Crystal	Symmetry	Case	Theory	Remark	Result	lab value
GeSi3O8	#65	neutral Ge-on-Si antisite (Ge_Si) (site 1 of 2), cell size N_atoms = 24	GGA-PBEsol	-	calculated widest gap near the Fermi level 3.325 eV; calculated gap between filled and empty levels 3.325 eV	-
calcite-type AlBO3	#167	Ge-on-B substitution (Ge_B), site fraction 1/8	HSE06@PBE	-	calculated widest gap near the Fermi level 4.006 eV; calculated gap between filled and empty levels 1.673 eV; net spin moment of the cell 1 μB; largest spin moment on one atom 0.260 μB	-
Mg2TiGeO6	#146	-	mBJ	-	calculated widest gap near the Fermi level 4.407 eV; calculated gap between filled and empty levels 4.407 eV	-
Cs2PdCl4	P4/mmm	-	PBE0@PBE	-	calculated widest gap near the Fermi level 4.156 eV; calculated gap between filled and empty levels 4.156 eV	-
ZnTe	F-43m	-	r²SCAN	-	calculated widest gap near the Fermi level 1.794 eV; calculated gap between filled and empty levels 1.794 eV	band gap = 2.26 eV
MgSn2Br6	#162	neutral vacant Br site (Va_Br), cell size N_atoms = 27	GGA-PBE	-	calculated widest gap near the Fermi level 1.093 eV; calculated gap between filled and empty levels 0.000 eV	-
AlGaS2Te	Imm2	Bi substituting for Te (next to 2 Ga), 1 in 6	GGA-PBE	doubtful	calculated widest gap near the Fermi level 0.865 eV	-
Cd5HgS2Se4	P3m1	neutral S vacancy (next to 4 Cd), 36-atom cell	PBE0@PBE	-	calculated widest gap near the Fermi level 1.446 eV; calculated gap between filled and empty levels 1.446 eV	-
delafossite AgInO2	R-3m	Pb substituting for In, 1 in 7	r2SCAN+rVV10	-	calculated widest gap near the Fermi level 0.654 eV; calculated gap between filled and empty levels 0.000 eV	undoped AgInO2 (R-3m): optical gap = 1.9 eV (optical onset)
La2O3	C2/m	neutral O vacancy (4-fold site), under -2.4% of biaxial strain in the (10-10) plane, 30-atom cell	HSE06@PBE	-	calculated widest gap near the Fermi level 4.154 eV; calculated gap between filled and empty levels 0.918 eV	undoped La2O3 (hexagonal, P-3m1): band gap = 5.8 eV
Cd2HgS3	#156	-	PBEsol0	-	calculated widest gap near the Fermi level 1.906 eV; calculated gap between filled and empty levels 1.906 eV	-
MgSb2O6	#136	-	GGA-PBE	-	calculated widest gap near the Fermi level 1.027 eV; calculated gap between filled and empty levels 1.027 eV	band gap = 4.05 eV (powder, UV-vis diffuse reflectance)
Hf2GeSiO8	I-4m2	neutral O vacancy (next to 1 Si), 36-atom cell	HSE06@PBE	-	calculated widest gap near the Fermi level 3.829 eV; calculated gap between filled and empty levels 3.829 eV	-
vacancy-ordered double perovskite Cs2SnBr6	#225	-	HSE06	-	calculated widest gap near the Fermi level 2.446 eV; calculated gap between filled and empty levels 2.418 eV	-
InTe	R3m	under +1.2% of biaxial strain in the (0001) plane	HSEsol	-	calculated widest gap near the Fermi level 0.383 eV; calculated gap between filled and empty levels 0.383 eV	unstrained InTe (tetragonal TlSe-type, I4/mcm): band gap = 0.4 eV (77 K, scanning tunnelling spectroscopy)
CsK3IBr3	#221	-	GGA-PBEsol	-	calculated widest gap near the Fermi level 4.041 eV; calculated gap between filled and empty levels 4.041 eV	-